Computed values

formula  symmetry  case  method  result  experiment
orthorhombic zirconium iron antimonide (ZrFeSb)  Pnma  -  DFT (PBE)  formation energy -0.44 eV per atom  -
tetragonal AgBSe2  I-42d  -  DD-RSH-CAM with spin-orbit coupling  computed excess of the least direct gap over the band gap by DD-RSH-CAM 0.01 eV  -
Ra4SrUO8  C2/m  -  DFT (r2SCAN)  net magnetic moment 0.00 μB per atom  -
monoclinic scandium uranium oxide (ScUO4)  C2/c  -  hybrid DFT (HSE06)  computed least direct gap 2.81 eV  -
thiospinel CuFeCr4S8  -  element: Fe  r2SCAN+U+V  mean U by linear response in r2SCAN 5.41 eV; mean V to the ligands by linear response in r2SCAN 0.65 eV  -
smithsonite (ZnCO3)  R-3c  -  PBE0  volume 9.4 Å³ per atom  volume = 9.39 Å³/atom (diffraction)
monoclinic thallium bismuth mercury sulfide (TlBiHg2S4)  P2/c  -  hybrid DFT (HSE06)  computed band gap 1.77 eV  -
hexagonal lanthanum titanium antimonide (La3TiSb5)  P6_3/mcm  -  DFT (PBE)  formation energy -1.01 eV per atom  -